- monoclinic AuKS₃ in C2/c, #15, (001) facet, 3.4 Å film: HISS computed band gap 3.72 eV
- Zr5Pb3O in P63/mcm, Cl substituting for O, 1 in 4: r2SCAN meta-GGA substitution energy 2.80 eV
- rhombohedral Y₄SeS₂ in R3̄m, #166, (101̄1) facet, 13.3 Å film: r2SCAN+D3(BJ) surface energy 1.31 J/m2
- orthorhombic Zn₄La₂MgSi₃ in C222, #21: r2SCAN+SOC density of states within about 0.4 eV of the Fermi level 0.302 states/eV per atom
- tetragonal AgPd₄La₂Si₃ in P4̄m2, #115, gold-for-palladium substitution (AuPd) (site 2 of 3), 1 in 16: AM05 density of states within about 0.4 eV of the Fermi level 0.563 states/eV per atom
- Y8Ge5Te in I-4, neutral Te interstitial, 28-atom cell: rev-vdW-DF2 density of states within about 0.4 eV of the Fermi level 0.627 states/eV per atom
- orthorhombic germanous oxide in Imm2, #44: rVV10 (remark: doubtful) hole mass (harmonic mean over directions) 0.827 m_e
- triclinic Zn₄Ag₄Au₅ in P1̄, #2: r2SCAN meta-GGA lattice constant a 4.156 Å, lattice constant b 7.453 Å, lattice constant c 7.453 Å
- Rb2RhF6 in P-3m1, (11-20) surface, 11.8 Å film: GGA-PBEsol magnetic moment 0.11 μB/atom
- NaSnBr3, Cl substituting for Br (next to 3 Na and 3 Sn) in a sheet, 1 in 12: r2SCAN+D3(BJ)+SOC substitution energy -0.24 eV
- CuFe2S3 in Pnma, (010) surface, 14.4 Å film: HSE06 hybrid DFT computed band gap 0.00 eV
- K4Zr5O12 in P-3m1: HSE06 hybrid DFT computed widest gap near the Fermi level 4.732 eV, computed gap between filled and empty levels 4.732 eV
- monoclinic Pd₄Hf₃Ge₂Si₂ in C2/m, #12, neutral oxygen interstitial (Oᵢ), 33-atom cell: r2SCAN meta-GGA largest shift of a host atom 0.378 Å
- monoclinic PdTa₂S₆ in C2/m, #12, nitrogen-for-sulfur substitution (NS) (site 2 of 3), 1 in 18: rVV10 density of states within about 0.4 eV of the Fermi level 0.219 states/eV per atom
- hexagonal AlLa₆Te₂ in P6̄2m, #189, (101̄0) facet, 7.5 Å film: r2SCAN meta-GGA surface energy 0.70 J/m2
- chalcopyrite AgInSe2 in I-42d: GGA-PBEsol volume 27.2 Å³/atom [experiment: volume 27.27 Å³/atom (diffraction)]
- Mn3Rh, (111) film, about 8 Å thick, with Ir for the outermost Mn: HSE06 hybrid DFT computed band gap 0.00 eV
- tetragonal NbSi₇C₈ in P4̄m2, #115: PBEsol+DMFT largest lasting moment of a d shell in the paramagnet 0.352 μB, largest instantaneous moment of a d shell 1.634 μB
- tetragonal SnBe₂SiP₄ in I4̄, #82, (100) facet, 13.1 Å film: HISS electron affinity 5.09 eV
- tetragonal Al₃Ga₅As₈ in P4̄m2, #115, tellurium-for-arsenic substitution (TeAs) (next to 1 Al and 3 Ga), 1 in 32: r2SCAN+rVV10 computed widest gap near the Fermi level 1.346 eV, computed gap between filled and empty levels 0.000 eV
- rhombohedral AlGa₂InO₆ in R3̄, #148, neutral interstitial oxygen (Oᵢ), 40-atom cell: GGA-PBEsol (remark: doubtful: the cells may differ in a second way, such as a distortion that only some of them made, so their differences needn't come from the stated change) computed widest gap near the Fermi level 2.198 eV, computed gap between filled and empty levels 2.198 eV
- orthorhombic PdK₂S₂ in Immm, #71, (100) facet, 5.4 Å film: DFT-LDA (remark: doubtful: it includes the strain energy of another functional's geometry) surface energy 0.99 J/m2
- tetragonal CuIrCa₂N in P4/mmm, #123, tin-for-iridium substitution (SnIr), 1 in 6: SevenNet-l3i5 (machine-learned potential) substitution energy 0.37 eV
- orthorhombic Ni₇Pt₃ in Pmm2, #25, copper-for-nickel substitution (CuNi) (site 3 of 7), 1 in 28: SOGGA density of states within about 0.4 eV of the Fermi level 1.497 states/eV per atom, spin polarisation near the Fermi level -47.05 %, net spin moment of the cell 19.88 μB, largest spin moment on one atom 0.685 μB